First-principles data

* Cs2Sb2OTe3 [P1]: MS0 calculated VBM–CBM gap 1.54 eV
* LiTa2NbO8 [Cm, No. 8]: optB86b-vdW (remark: doubtful: it includes the strain energy of another functional's geometry) formation enthalpy -2.80 eV atom⁻¹
* RbLi2BN2 [I4/mmm, No. 139], constrained to the KLi2BN2 lattice: PBEsol softest optical mode frequency at q = 0 (negative if unstable) 117.7 cm-1, average electronic part of the relative permittivity 3.841, static refractive index n(0) averaged over directions 1.960, linear birefringence (e-ray index minus o-ray index) 0.186
* Zn2Cd3SSe4 [Imm2, No. 44], biaxially strained by +0.75% in the (001) plane: Stillinger-Weber (force field) softest optical mode frequency at q = 0 (negative if unstable) 65.44 cm-1
* La2ZnSi [Pmc21, No. 26]: PBEsol formation enthalpy -0.51 eV atom⁻¹
* ordered CdS0.5Te0.5 [Pmn21, No. 31], under 0.5 GPa: DD-PBE0 calculated VBM–CBM gap 1.27 eV
* cubic Ca2Ge: PBEsol atomic volume 30.0 A^3/atom; vs observed: Ca2Ge (P63mc): volume = 31.39 Å³/atom (diffraction)
* Sb2CrO2Se3 [I4/mmm, No. 139]: r2SCAN a-axis lattice constant 3.713 angstrom, c 20.80 angstrom, density ρ 6.534 g cm⁻³, ⟨d_NN⟩ 2.385 angstrom